First-principles data

When TiAsCl (space group P3m1) is calculated with PBE+D3(BJ), the hole mass (harmonic mean over directions) is 1.619 m_e, the shear modulus (Hill average) is 24.08 GPa, the Young's modulus (Hill average) is 58.86 GPa, the elastic constant C11 is 105.0 GPa and the elastic constant C12 is 24.36 GPa.

We ran optB88-vdW on NbW3Se6Te2 (space group Pm) (-1.6% uniaxial strain along [010]) (remark: doubtful) and found that its density of states within about 0.4 eV of the Fermi level is 0.284 states/eV per atom.

When Mn3NiP (space group P4/mmm) is calculated with PBE (remark: not the ground state; doubtful: it includes the strain energy of another functional's geometry), the energy of formation is 0.28 eV/atom.

We ran PBE on ordered Ga0.5Al0.5As (space group P-4m2) (same cell size and shape as GaAlP2) and found that its mean distance to the nearest neighbour is 2.382 Å and its mean distance from the As site to its 4 nearest neighbours is 2.384 Å.

When PtNi3GeSi3 (space group Pm) is calculated with SevenNet-l3i5 (machine-learned potential), the lowest optical phonon at the zone centre (negative if imaginary) is 96.61 cm⁻¹.

We ran PBEsol on V2AsPO8 (space group I-4) (same cell size and shape as Al2AsPO8) and found that its net moment is 0.33 μB/atom.

We ran optB88-vdW on GeS (space group Ibam) (remark: doubtful: it includes the strain energy of another functional's geometry) and found that its energy of formation is -0.31 eV/atom. In the lab, GeS (Pnma) shows a formation enthalpy of -17 kcal/mol (298 K).

We ran PET-MAD-S 1.6 (machine-learned potential) on SrMgS2 (space group R-3m) (+2% uniaxial strain along [11-20], other dimensions held) (remark: without LO-TO splitting) and found that its top optical phonon is 280 cm-1.

We ran HSE06@PBE on TeSe5 (space group C2) (+1.2% biaxial strain parallel to (001)) and found that its calculated band gap is 0.76 eV.

When indium monotelluride (InTe) (space group P63/mmc) (ε_[11-20] = +0.8%, uniaxial) is calculated with LDA, the volume is 33.8 Å³/atom. Experimentally, unstrained InTe (Fm-3m) has a volume of 29.22 Å³/atom (diffraction).

When VCrSi4 (space group P2) is calculated with PBE, the net moment is 0.00 μB/atom.

We ran PBE+D3(BJ) on ordered W0.5Mo0.5S2 (space group R3m) (ε_[1-100] = +0.75%, uniaxial) and found that its mean transverse strain is -0.158 %.